At the DFT-PBEsol level, PtCoGeSi (Pmn21) shows a volume of 13.8 Å³ per atom. According to DFT-PBE, cubic diamond (C) has a volume of 5.7 Å³ per atom. As measured, it has a volume of 5.67 Å³/atom (303 K, diffraction). At the DFT-PBE level, Cs2O (R-3m) shows a volume of 39.2 Å³ per atom. Experiment gives Cs2O (R-3m) a volume of 33.10 Å³/atom (diffraction). At the PBE+U level, sodium nickel oxide (NaNi5O6) (C2/m, monoclinic) shows a volume of 9.6 Å³ per atom. At the r2SCAN+D3(BJ) level, gallium aluminum phosphide (GaAlP2) (P-4m2, tetragonal) (under uniaxial strain of +1.6% in the [100] direction) shows a volume of 20.5 Å³ per atom. According to DFT-PBEsol, strontium zinc antimonide (SrZn2Sb2) (P-3m1, trigonal) has a volume of 26.3 Å³ per atom. When it is measured, the volume is 27.06 Å³/atom (diffraction). According to PBE+D3(BJ), SnTe5 (Cmcm) has a volume of 31.9 Å³ per atom. According to DFT (r2SCAN), MoCu5 (R-3c) has a volume of 12.3 Å³ per atom. According to GFN1-xTB (tight binding), gallium titanium oxide (Ga2TiO5) (C2/c, monoclinic) (under uniaxial strain of -0.8% in the [010] direction) has a volume of 10.0 Å³ per atom. According to rev-vdW-DF2, NbSbBr (P-6m2) has a volume of 23.5 Å³ per atom. According to DFT (LDA), Ti4VCN4 (R3m, rhombohedral) has a volume of 9.1 Å³ per atom. According to vdW-DF-cx, Ti2NbN3 (Immm) has a volume of 9.9 Å³ per atom. According to PET-MAD-S 1.6 (machine-learned potential), potassium lanthanum silicide (KLaSi4) (Pmmm, orthorhombic) has a volume of 26.3 Å³ per atom. According to DFT-PBE, B4NSb3 (Pmm2) has a volume of 14.9 Å³ per atom. According to DFT-PBE, BaCaTi2O6 (Imm2) (-2% uniaxial strain along [100]) has a volume of 12.5 Å³ per atom. At the DFT-PBEsol level, K2TaNbO6 (Fm-3m) shows a volume of 12.7 Å³ per atom.